Computed values

Calculations on the (0001) surface of α-quartz-type BeF2 (7.0-Å-thick slab) with PBE yield a computed minimum direct band gap of 6.885 eV.
Calculations on the (11-20) surface of Hg2Zn3S4Se in R3m (4.0-Å-thick slab) with HSE06 yield a computed minimum direct band gap of 2.873 eV.
Calculations on the (100) surface of polar orthorhombic HfO2 in Pca21 (10.6-Å-thick slab) with HSE06@PBE yield a computed minimum direct band gap of 5.922 eV. In the lab, bulk HfO2 (monoclinic, P21/c) shows a smallest direct gap of 5.61 eV (powder, 300 K, diffuse reflectance).
With PBEsol, we obtain for Ta2O5 in Pmmn a computed minimum direct band gap of 2.639 eV. Measurements on Ta2O5 (Amm2) find a band gap of 4.0 eV (powder, diffuse reflectance).
With PBE+D3(BJ), we obtain for a two-dimensional (2D) nanosheet of Sc2F3Br3 in R3 (layer count 1) a computed minimum direct band gap of 3.193 eV.
With PBE0@PBE, we obtain for SiO2 in P21 a computed minimum direct band gap of 8.283 eV. When SiO2 (P42/mnm) is measured, the optical gap is 8.75 eV (single crystal, 290 K, optical absorption threshold).
With HSE06@PBE, we obtain for In2GaAlN4 in Cm a computed minimum direct band gap of 1.771 eV.
With PBEsol, we obtain for ScTaO4 in C2/m a computed minimum direct band gap of 4.115 eV.